stannite-type CZTS (uniaxial [001] strain of -3%) was studied in GGA-PBE, where its average lateral strain equals 1.157 %. Within CHGNet 0.3.0 (machine-learned potential), CdMnTe2 (Cm) is found to have an average volume per atom of 34.2 Å^3/atom. tetragonal LiFeF4 (I4_1/amd, #141) (pressure: 7.5 GPa) was studied in GGA-PBE (remark: not the ground state), where its average volume per atom equals 10.5 Å^3/atom. LaBi3O8 (Cm) (+4.5% biaxial strain in the (100) plane) was studied in MACE-MPA-0 (machine-learned potential), where its strain-induced change in total energy equals 28.70 meV per atom and its ⟨σ_∥⟩ (tension positive) equals 5.615 GPa. Within GGA-PBEsol, m-hafnium oxide (uniaxial [001] strain of -2%) is found to have a strain-induced change in total energy of 2.925 meV per atom and a uniaxial stress (tension positive) of -3.801 GPa. Within Stillinger-Weber (force field), tetragonal Zn2SeTe (P-4m2, #115) (+2% strain along the [110] axis, no transverse cell relaxation) (remark: without LO-TO splitting) is found to have a maximum zone-center phonon frequency (no LO-TO splitting) of 308 cm^-1. Gd4Rh9Si5 (R-3m) was studied in PBE+U, where its average volume per atom equals 16.8 Å^3/atom. A free-standing 2D crystal of gallium(II) sulfide (GaS) was studied in GGA-PBEsol, where its CBM depth below vacuum equals 3.73 eV. triclinic Na2LiNi3O6 (P-1, #2) ((010) plane strained biaxially by -4.5%, remaining dimensions unchanged) was studied in HSE, where its largest atomic spin magnetic moment equals 0.840 Bohr magnetons. Within revPBE, rhombohedral La2FeBiO6 (R-3, #148) (remark: not the ground state) is found to have a magnetization M of 0.50 μ_B/atom. When ZrO2 (tetragonal, P42/nmc) is measured, the smallest direct gap is 5.87 eV (film, nanostructure, 5 nm layers in Al2O3 nanolaminate, Al2O3 absorption subtracted, optical transmission and reflection). Within LAK, tetragonal zirconia (-0.8% equibiaxial strain in (001)) is found to have a calculated E_g^dir of 4.827 eV. CaV2As2 (P-3m1) was studied in SevenNet-0 (machine-learned potential), where its average volume per atom equals 19.4 Å^3/atom. trigonal Ge3C (P3m1, #156) (-1.6% equibiaxial strain in (0001)) was studied in LDA, where its density of states N(E) averaged over approximately E_F ± 0.2 eV equals 0.227 states/eV per atom. rock-salt vanadium carbide was studied in r²SCAN, where its density of states N(E) averaged over approximately E_F ± 0.2 eV equals 0.542 states/eV per atom and its Fermi velocity averaged over the Fermi surface equals 4.869 10⁵ m/s. Within GFN1-xTB (tight binding), monoclinic SiSn (C2/c, #15) (remark: without LO-TO splitting) is found to have a maximum zone-center phonon frequency (no LO-TO splitting) of 517 cm^-1. tetragonal Ge5Si (I-4m2, #119) was studied in MACE-MPA-0 (machine-learned potential), where its formation enthalpy equals 0.01 eV/atom. Within GGA-PBE, orthorhombic TeMoO6 (Pmm2, #25) is found to have an a of 3.808 Å, a lattice parameter b of 7.605 Å, a cell length c of 3.888 Å, a mass per unit volume of 4.713 g/cc, a mean NN distance of 1.865 Å and a shortest Te–neighbor distance in the first coordination shell of 1.904 Å. trigonal CdHgZn2S4 (P3m1, #156) (ordered P3m1 structure with 10% unlike-atom pairs) was studied in r²SCAN, where its mass per unit volume equals 5.265 g/cc, its mean NN distance equals 2.407 Å, its a equals 3.967 Å and its cell length c equals 26.47 Å. fcc indium was studied in GGA-PBE (remark: doubtful), where its Fermi velocity averaged over the Fermi surface equals 13.65 10⁵ m/s. Experiment gives Al0.75Ga0.25N (alloy, wurtzite, P63mc) a band gap of 5.25 eV (film, 300 K, deep-UV photoluminescence). Within GW (G0W0 from PBEsol), cubic Al3GaN4 (Pm-3m, #221) (+1.5% equibiaxial strain in (001)) is found to have a calculated energy band gap of 3.11 eV. Within GGA-PBE, monoclinic Ti5TaC6 (C2/m, #12) is found to have a density of states N(E) averaged over approximately E_F ± 0.4 eV of 0.211 states/eV per atom. Within GGA-PBEsol, calcite-type scandium borate (R-3c, #167) is found to have an orientationally averaged effective hole mass (harmonic average) of 1.621 m_e. Within LDA, cubic cesium hexafluorogermanate (Cs2GeF6) (Fm-3m, #225) is found to have a formation enthalpy of -2.99 eV/atom. tetragonal InLiSe (P4/mmm, #123) was studied in PET-OMAD-S (machine-learned potential), where its formation enthalpy equals -0.48 eV/atom.